First-principles data

Task: estimate the DFT (PBE) result for ZrTi₃O₈ (zirconium titanium oxide) [P-4m2, No. 115] (-2.4% (110) biaxial strain).
Answer: energy relative to the unstrained cell 9.450 meV/atom and mean in-plane stress, positive in tension -4.933 GPa

Q: What does DFT (PBEsol) give for RuCo₃GeSi₃ [R3, No. 146] (+1.5% (0001) biaxial strain, out-of-plane dimension fixed) (remark: doubtful)?
A: The energy relative to the unstrained cell is 7.811 meV/atom and the mean in-plane stress, positive in tension is 6.773 GPa.

Q: What does DFT (PBE) give for CsCl-type cesium bromide?
A: The volume is 42.2 Å³ per atom.

Task: estimate the HSE06@PBE result for W₃MoTe₈ (tungsten molybdenum telluride) [Pmm2, No. 25] (+3% (010) biaxial strain, out-of-plane dimension fixed).
Answer: calculated smallest direct gap 1.231 eV

Task: estimate the HSE06@PBE result for a two-dimensional crystal of SrBrI (remark: doubtful).
Answer: electron affinity 1.84 eV

Task: estimate the PET-OMat-S (machine-learned potential) result for Na₂Cu₂WO₆ (sodium copper tungsten oxide) [C2/m, No. 12].
Answer: shear modulus (Hill average) 38.93 GPa, Young's modulus (Hill average) 97.40 GPa, Poisson's ratio (Hill average) 0.251, longitudinal speed of sound in a polycrystal 4.697 km/s, transverse speed of sound in a polycrystal 2.709 km/s and elastic Debye temperature 381.9 K

Task: estimate the non-SCC DFTB (tight binding) result for α-cristobalite silicon dioxide [P4₃2₁2, No. 96].
Answer: volume 13.5 Å³ per atom
When it is measured, the volume is 14.27 Å³/atom (diffraction).

Task: estimate the DFT (PBEsol) result for LiAgH₂O₂ [Pma2, No. 28].
Answer: energy of formation -1.03 eV per atom

Task: estimate the PBE+U result for Co₂Cr₃O₈ (cobalt chromium oxide) [P6₃mc, No. 186].
Answer: largest spin moment on one atom 2.680 μB

Q: What does HSE06@PBE give for LaYO3 [P3m1]?
A: The calculated band gap is 5.83 eV.

Q: What does HSE06 hybrid DFT give for Mg₅Cd₃S₈ (magnesium cadmium sulfide) [Cmm2, No. 35]?
A: The calculated smallest direct gap is 3.451 eV.

Q: What does TPSS give for MoReTe4 [P-6m2]?
A: The density of states within about 0.2 eV of the Fermi level is 0.503 states/eV per atom, the spin polarisation near the Fermi level is 38.79 % and the largest spin moment on one atom is 0.673 μB.

Q: What does GFN1-xTB (tight binding) give for SnSi₅C₆ [P3m1, No. 156] (ε_[0001] = -1.5%, uniaxial)?
A: The volume is 11.5 Å³ per atom.

Task: estimate the r2SCAN meta-GGA result for germanium carbide [P3m1, No. 156] (-1.5% (0001) biaxial strain).
Answer: lattice constant a 3.177 Å, lattice constant c 26.51 Å, density 6.064 g/cm³, mean distance to the nearest neighbour 1.954 Å, shortest distance from Ge to its first shell of neighbours 1.954 Å and longest distance from Ge to its first shell of neighbours 1.983 Å

Task: estimate the DFT (PBEsol) result for 3R-cuprous chromite (remark: not the ground state).
Answer: largest spin moment on one atom 2.817 μB
Experiment gives it an ordered moment of 2.8 μB (for Cr, give or take 0.2, the largest moment of an elliptical helix, at 5 K, by neutron diffraction, on a single crystal).

Task: estimate the DFT (PBEsol) result for beta-Si3N4 [P63/m] (started as P63/m).
Answer: calculated band gap 4.11 eV
In experiments on Si3N4 (amorphous), the band gap is 5.0 eV (approximate value).

Task: estimate the r2SCAN meta-GGA result for BaHfSi₃O₉ [P-6c2, No. 188] (+1.6% (0001) biaxial strain, out-of-plane dimension fixed).
Answer: mean distance to the nearest neighbour 1.744 Å, shortest distance from Ba to its first shell of neighbours 2.843 Å and longest distance from Ba to its first shell of neighbours 2.843 Å

Q: What does PET-OMat-S (machine-learned potential) give for Cu₂CoMnO₄ (copper cobalt manganese oxide) [I-4m2, No. 119] (remark: doubtful: it relaxed to a cell whose proportions differ from the given one's by over 8%)?
A: The lowest optical phonon at the zone centre (negative if imaginary) is 72.66 cm⁻¹.

Task: estimate the DFT (PBE) result for Ti₂MoAlC₂ (titanium molybdenum aluminum carbide) [P6₃mc, No. 186] (pressurized to 2.5 GPa).
Answer: density of states within about 0.4 eV of the Fermi level 0.352 states/eV per atom

Task: estimate the DFT (PBE) result for NaMg₂Ta₃O₁₀ (sodium magnesium tantalum oxide) [P4/mmm, No. 123] (remark: without LO-TO splitting).
Answer: top optical phonon 887 cm⁻¹

Q: What does DFT (PBE) give for WMoO₆ (tungsten molybdenum oxide) [P4/mmm, No. 123]?
A: The energy of formation is -1.99 eV per atom.

Q: What does DFT (PBEsol) give for MgZn₂O₃ (magnesium zinc oxide) [Cmc2₁, No. 36] (-1.5% (001) biaxial strain)?
A: The volume is 11.7 Å³ per atom.

Q: What does MACE-MPA-0+D3(BJ) (machine-learned potential) give for In3GaSe4 [P3m1]?
A: The shear modulus (Hill average) is 15.60 GPa, the Young's modulus (Hill average) is 40.04 GPa, the elastic constant C11 is 71.06 GPa, the elastic constant C12 is 26.84 GPa, the elastic constant C13 is 11.06 GPa and the elastic constant C33 is 47.36 GPa.

Q: What does optB88-vdW give for zinc-blende iron mononitride [F-43m, No. 216]?
A: The density of states within about 0.2 eV of the Fermi level is 0.620 states/eV per atom and the mean Fermi velocity is 3.763 10⁵ m/s.